r2SCAN+rVV10 predicts that SbC2F3 in Pm has a bulk modulus of 51 GPa. G0W0@r2SCAN (with r2SCAN's spin-orbit coupling added) gives hexagonal barium lead chloride (BaPb$_{2}$Cl$_{6}$) in P-6, #174 a theoretical least direct gap by G0W0 with spin-orbit coupling of 4.95 eV and a theoretical excess of the least direct gap over the band gap by G0W0 with spin-orbit coupling of 0.02 eV. r2SCANh predicts that monoclinic NaLi$_{2}$MgAlS$_{4}$ in Cc, #9 has a theoretical least direct gap of 4.86 eV, a density of 2.06 g/cm³ and an energy above competing phases of 50 meV/atom. DFT-PBEsol predicts that ThCr2Si2-type CeNi$_{2}$As$_{2}$ has a log10 of the Kondo temperature in K of 2.4, a share of the time for which Ce's 4f shell is empty, in the Kondo model of 6 % and a mean strength of the 4f shell's mixing over the 3 eV below the Fermi level of 93 meV. r2SCAN+U predicts that orthorhombic lithium chromium oxide (Li$_{5}$Cr$_{3}$O$_{8}$) in F222, #22 has a net moment of 0.44 μB/atom. PBEsol, harmonic gives rhombohedral Ra$_{2}$AcSbO$_{6}$ in R-3, #148 a lowest optical phonon at Γ (negative if imaginary) by PBEsol of 32 cm⁻¹, a highest phonon at Γ without the LO shift by PBEsol of 686 cm⁻¹, a lowest phonon among the waves that double the cell (negative if imaginary) by PBEsol of 40 cm⁻¹, a most imaginary phonon (negative, or 0 if there is none) by PBEsol of 0 cm⁻¹, a top of the phonon spectrum by PBEsol of 686 cm⁻¹ and a mean phonon frequency by PBEsol of 256 cm⁻¹. DFT-PBE gives CsRb2KAu4 in P4/mmm a theoretical least direct gap of 1.94 eV. r2SCAN+rVV10 predicts that orthorhombic ordered Rb$_{0.25}$Li$_{0.75}$Br in Pmn2$_{1}$, #31 has an energy of formation of -1.75 eV/atom. r2SCANh predicts that orthorhombic barium mercury oxide (BaHgO$_{2}$) in Pnnm, #58 has a theoretical band gap of 3.76 eV. DFT-PBE gives hexagonal Lu-Sc-Pt compound Lu$_{3}$ScPt$_{5}$ in P-62m, #189 an energy of formation of -1.14 eV/atom. DFT-r2SCAN gives tetragonal KBF$_{4}$ in I-4, #82 a net moment of 0.00 μB/atom. DFT-HSE06 gives RhSCl in P-3m1 a theoretical least direct gap of 2.55 eV. DFT-PBE gives full-Heusler Fe$_{2}$NbGa in Fm-3m, #225 an energy of formation of -0.27 eV/atom. DFT-HSE06 gives Pb2GaCl7 in Cmc21 a theoretical band gap of 4.86 eV. DFT-HSE06 predicts that hexagonal ordered In$_{0.4}$Al$_{0.6}$F$_{3}$ in P-6m2, #187 has a theoretical least direct gap of 7.39 eV. DFT-PBE gives vacancy-ordered double perovskite Rb$_{2}$TeCl$_{6}$ a volume of 32.8 Å³/atom. In the lab, Rb2TeCl6 (Fm-3m) shows a volume of 29.66 Å³/atom (diffraction). r2SCAN+rVV10 predicts that orthorhombic lead bismuth oxide (PbBi$_{2}$O$_{4}$) in Cmcm, #63 has a net moment of 0.00 μB/atom. r2SCAN+rVV10 predicts that hexagonal silver bismuth telluride (AgBiTe$_{2}$) in P6$_{3}$mc, #186 has a volume of 29.2 Å³/atom. Measurements on AgBiTe2 (P-3m1) find a volume of 29.89 Å³/atom (diffraction). DFT-r2SCAN gives cubic rubidium magnesium silicide (Rb$_{2}$MgSi$_{4}$) in F-43m, #216 a net moment of 0.00 μB/atom. DFT-r2SCAN gives trigonal LiBe$_{4}$B$_{3}$N$_{6}$ in P-3m1, #164 a net moment of 0.00 μB/atom. DFT-r2SCAN gives cubic rubidium palladium bromide (RbPdBr$_{3}$) in Pm-3m, #221 an energy of formation of -1.07 eV/atom. DFT-r2SCAN gives Ta2Ru6B in Fm-3m a volume of 13.7 Å³/atom. DFT-r2SCAN gives LiScAs2O7 in C2 a net moment of 0.00 μB/atom. DFT-r2SCAN gives hexagonal rubidium molybdenum arsenide (RbMoAs) in P6$_{3}$/m, #176 an energy of formation of -0.35 eV/atom.